Computed values

[MACE-MPA-0 (machine-learned potential)] monoclinic AlGa2NAs2 in #8: volume = 18.9 Å³/atom
[HSE] trigonal ordered Hg0.5Zn0.5Se0.5Te0.5(11-20) surface in #156, slab thickness = 8.6 Å: calculated smallest direct gap = 1.806 eV
[HSE] rhombohedral BiYO3(0001) surface in #148, slab thickness = 14.8 Å: calculated E_gap = 3.78 eV; vs observed: BiYO3 (defective fluorite-type cubic, Fm-3m): smallest direct gap = 3.6 eV (film, spectroscopic ellipsometry and optical transmission)
[SG4] orthorhombic Pt2La3Ca(110) surface in #26, slab thickness = 13.0 Å (remark: doubtful: it includes the strain energy of another functional's geometry): surface energy per unit area = 0.90 J/m^2
[GGA-PBEsol] tetragonal Pd2YMg(110) surface in #123, slab thickness = 7.1 Å: electronic density of states near the Fermi level (within about 0.2 eV) = 0.532 states/eV per atom
[GGA-PBEsol] tetragonal Ni2CuTi5 in #139 (remark: doubtful: the average over energy may be far from the value at the Fermi level itself, and can even change the other way): electronic density of states near the Fermi level (within about 0.4 eV) = 1.490 states/eV per atom
[GGA-PBEsol] Ag2RuBr6, neutral Ag vacancy in a sheet, 36-atom cell: WF = 6.01 eV
[PBEsol+DMFT] monoclinic Al9MoNb2 in #12: maximum long-time d-shell magnetic moment in the paramagnetic phase = 0.400 Bohr magnetons, maximum instantaneous local moment of a d shell = 1.745 Bohr magnetons
[GGA-PBEsol] hexagonal Mo2TaCN2 in #187 (remark: without LO-TO splitting): top zone-centre optical mode = 683 cm-1
[GGA-PBEsol] hexagonal Co3IrNb2 in #194: electronic density of states near the Fermi level (within about 0.4 eV) = 1.296 states/eV per atom
[GGA-PBEsol] cubic CuBC4N4 in #215, point defect Hf(Cu), 1 of 4 replaced: substitution energy E_sub = 0.61 eV
[HSE] MgCd2ZnO4 in P2/m, neutral O vacancy (next to 3 Cd, 1 Mg and 2 Zn), 32-atom cell: calculated maximum bandgap in the neighbourhood of the Fermi energy = 1.810 eV, calculated E_LUMO − E_HOMO = 1.810 eV